DFT results

crystal	space group	case	functional	remark	volume [Å³/atom]	observed
TiTaWCo9	P3m1	uniaxially strained by +2.4% along [0001]	GGA-PBEsol	-	11.4	-
Co3Pd	C2/m	-	GGA-PBEsol	-	11.6	-
NbW6MoPt4	Pm	(010) biaxial strain, ε = -1%	GGA-PBEsol	-	15.4	-
Co2Mn	I4/mcm	-	GGA-PBEsol	-	10.8	-
BiCuSeO	P4/nmm	external pressure of 4 GPa	GGA-PBE	-	17.0	-
IrPt7Ge2Si6	Pm	-	r²SCAN	-	15.3	-
chromium(VI) oxide	Ama2	(001) biaxial strain, ε = -1.2%	PET-OMat-S+D3(BJ) (machine-learned potential)	-	14.4	unstrained CrO3 (Ama2): volume = 14.71 Å³/atom (diffraction)
rocksalt zirconium mononitride	Fm-3m	-	WC	-	11.8	volume = 11.99 Å³/atom (diffraction)
WMoO6	P4/mmm	at 16 GPa	MACE-MPA-0 (machine-learned potential)	-	13.4	-
VN	P63/mmc	-	CHGNet 0.3.0 (machine-learned potential)	-	8.7	VN (Fm-3m): volume = 8.79 Å³/atom (diffraction)
Hf2NbMoN4	P3m1	-	DFT-LDA	-	10.7	-
CoPt2Cu	P-6m2	-	GGA-PBEsol	-	13.2	-
LiMn2O4	Fd-3m	-	PET-OMat-S (machine-learned potential)	-	10.5	volume = 10.01 Å³/atom (diffraction)
HfZrSe4	R-3m	-	GGA-PBEsol	-	21.1	-
β-HgS	F-43m	-	GGA-PBE	-	27.1	volume = 25.05 Å³/atom (diffraction)
ZrTiS4	Pmmn	-	SevenNet-0 (machine-learned potential)	doubtful: it relaxed to a cell whose proportions differ from the given one's by over 8%	25.5	-
CoPdSi2	Pmc21	-	PET-OMat-S (machine-learned potential)	-	13.3	-
magnesium silicon nitride	P3m1	-	r²SCAN	-	10.8	-
PbSnCl4	P4/nmm	-	rVV10	-	26.8	-
Sr2MnCoO6	Fm-3m	-	GGA-PBE	-	11.4	-
Cs4HfSnI12	R-3m	-	GGA-PBE	-	48.3	-
NaHgFeF6	P321	-	PBE+U	-	14.7	-
zincblende boron nitride	-	external pressure of 3 GPa	GGA-PBEsol	-	5.8	BN (F-43m) at ambient pressure: volume = 5.91 Å³/atom (diffraction)
CaLu2ZrCu4	R-3m	uniaxially strained by -1.5% along [0001]	GGA-PBE	-	19.5	-